cubic LiInTe2 in Fd-3m, no. 227 by DFT (PBEsol) => shear modulus (Hill average) 20.96 GPa, Young's modulus (Hill average) 52.71 GPa, energy relative to the R-3m order 0.522 meV/atom, Poisson's ratio (Hill average) 0.257, longitudinal speed of sound in a polycrystal 3.274 km/s, transverse speed of sound in a polycrystal 1.872 km/s
monoclinic TiMoNb3Ru5 in Pm, no. 6, +2% uniaxial strain along [100] by DFT (PBE) => volume 16 Å³ per atom
tetragonal ordered Ti0.75Zr0.25O2 in I-42m, no. 121 by MACE-MPA-0 (machine-learned potential) => formation energy -3.2 eV per atom
rhombohedral Bi2O2S in R3m, no. 160 by PW91 (remark: doubtful: it includes the strain energy of another functional's geometry) => formation energy -0.7 eV per atom
orthorhombic Ta2ZnSn in Pmmm, no. 47 by DFT (PBE) => lowest optical phonon at the zone centre (negative if imaginary) -44.46 cm⁻¹
tetragonal SrZrO3 in I4/mcm, no. 140 by DFT (PBEsol) => volume 14 Å³ per atom [measured: SrZrO3 (Pnma): volume 13.79 Å³/atom (diffraction)]
Ca2SnTiO6 in Pmm2 by PBE+U => theoretical smallest direct gap 3.083 eV
trigonal LaYO3 in P-3m1, no. 164, +3.6% biaxial strain in the (0001) plane by r2SCAN meta-GGA => energy relative to the unstrained cell 25.27 meV/atom, mean in-plane stress, positive in tension 7.069 GPa
monoclinic CdSiO3 in C2/m, no. 12 by DFT (PBE) => volume 13 Å³ per atom [measured: CdSiO3 (P21/c): volume 12.62 Å³/atom (293 K, diffraction)]
monoclinic LaYLu2O6 in Pm, no. 6, -1% uniaxial strain along [100] by HSE06@PBE => theoretical smallest direct gap 5.374 eV
B2 CsAu by DFT-LDA => shear modulus (Hill average) 9.17 GPa, Young's modulus (Hill average) 24.07 GPa, elastic constant C11 27.28 GPa, elastic constant C12 18.49 GPa, elastic constant C44 14.93 GPa
Li3Ge2 in P4/mbm by DFT (PBE) => bulk modulus 35 GPa
hexagonal graphite (C) by r2SCAN+rVV10 => lowest optical phonon at the zone centre (negative if imaginary) 46.52 cm⁻¹
WSiC2 in P3m1, +0.75% biaxial strain in the (0001) plane by DFT (PBEsol) => strain normal to the (0001) plane -0.366 %
rhombohedral Ca2TiGeO6 in R3, no. 146 by mBJ => theoretical smallest direct gap 4.380 eV
rhombohedral GePb3C6 in R3m, no. 160 by DFT (PBE) (remark: doubtful: it includes the strain energy of another functional's geometry) => formation energy 1.2 eV per atom